## PtF4 (space group I41md)
SevenNet-0 (machine-learned potential) results
E_f: -1.19 eV atom⁻¹
lab value: PtF4 (Fdd2): formation enthalpy = -681.2 kJ/mol (at 298 K, by solution calorimetry)

## TaSe2H (space group No. 160), nanosheet, 1L
r²SCAN+D3(BJ) results
E_f: -0.79 eV atom⁻¹

## Zr3RuLiZn (space group No. 139)
DFT (r2SCAN) results
E_f: -0.25 eV atom⁻¹

## Th3NpO4Se4 (space group No. 107)
DFT (PBEsol) results
E_f: -2.75 eV atom⁻¹

## PtB (space group No. 139)
TM results
remark: doubtful: it includes the strain energy of another functional's geometry
E_f: -0.05 eV atom⁻¹

## A15 V3Pd
DFT (PBEsol) results
E_f: -0.16 eV atom⁻¹

## Ta2Mo3 (space group No. 123)
MACE-MPA-0 (machine-learned potential) results
E_f: -0.17 eV atom⁻¹

## Zn3Mo2O9 (space group P21/m)
DFT (LDA) results
remark: doubtful: it includes the strain energy of another functional's geometry
E_f: -2.04 eV atom⁻¹

## Ti6Al3C2N (space group No. 182)
DFT (PBEsol) results
E_f: -0.96 eV atom⁻¹

## RhNbO4 (space group No. 13)
MACE-MPA-0 (machine-learned potential) results
E_f: -1.89 eV atom⁻¹

## Ba2CaS3 (space group No. 71)
PET-MAD-S 1.6+D3(BJ) (machine-learned potential) results
E_f: -2.51 eV atom⁻¹

## Zr3TiTe8 (space group R-3m), sheet, 1 layer
r²SCAN+SOC results
remark: doubtful: it includes the strain energy of another functional's geometry
E_f: -0.96 eV atom⁻¹

## BaIrO2 (space group Cmcm)
DFT (r2SCAN) results
E_f: -1.76 eV atom⁻¹

## Tl4C2SeS5 (space group No. 5)
DFT (PBEsol) results
E_f: -0.03 eV atom⁻¹

## FrK2AgAu2Bi2 (space group No. 12)
GAM results
E_f: -0.28 eV atom⁻¹

## Ta3VMn2Os2 (space group No. 107)
DFT (r2SCAN) results
E_f: -0.23 eV atom⁻¹

## Pd6In2SnSb (space group Pmm2)
DFT (r2SCAN) results
E_f: -0.43 eV atom⁻¹

## RbZnP (space group No. 187)
DFT (PBEsol) results
E_f: -0.42 eV atom⁻¹

## Zn4Ga6AlIn5 (space group C2/m)
MACE-MPA-0 (machine-learned potential) results
E_f: 0.07 eV atom⁻¹

## Mn6BSi2 (space group No. 189)
MACE-MPA-0 (machine-learned potential) results
E_f: -0.40 eV atom⁻¹

## TiNbMo5 (space group No. 42)
PET-OMAD-S (machine-learned potential) results
E_f: -0.02 eV atom⁻¹

## TaNb3Co8Ga4 (space group No. 221)
MACE-MPA-0 (machine-learned potential) results
E_f: -0.32 eV atom⁻¹

## Sc4LiAg3Se8 (space group No. 82)
PET-OMat-S (machine-learned potential) results
E_f: -1.19 eV atom⁻¹

## ZrNbN (space group No. 129)
DFT (r2SCAN) results
E_f: -1.27 eV atom⁻¹

## MoReS3Te (space group No. 31)
HSE06+D3(BJ) results
remark: doubtful: it includes the strain energy of another functional's geometry
E_f: -0.55 eV atom⁻¹

## NbI5 (space group No. 14)
SevenNet-0+D3(BJ) (machine-learned potential) results
E_f: -0.79 eV atom⁻¹
lab value: NbI5 (phase not stated): formation enthalpy = -270.47 kJ/mol (298 K)

## Ba2CaB2Se6 (space group No. 12)
hybrid DFT (HSE06) results
E_f: -1.30 eV atom⁻¹

## Cd3PbS4 (space group No. 221)
DFT (r2SCAN) results
remark: doubtful: it includes the strain energy of another functional's geometry
E_f: -0.65 eV atom⁻¹

## Ca2PbBr6 (space group No. 12)
rVV10 results
E_f: -1.95 eV atom⁻¹

## RbWCl6 (space group No. 166)
DFT (PBEsol) results
E_f: -1.21 eV atom⁻¹

## ScTlGeCl6 (space group P312)
vdW-DF3-opt2 results
remark: doubtful: it includes the strain energy of another functional's geometry
E_f: -1.62 eV atom⁻¹

## Nb4Mo8Ir3Rh (space group No. 8)
DFT (PBEsol) results
E_f: -0.19 eV atom⁻¹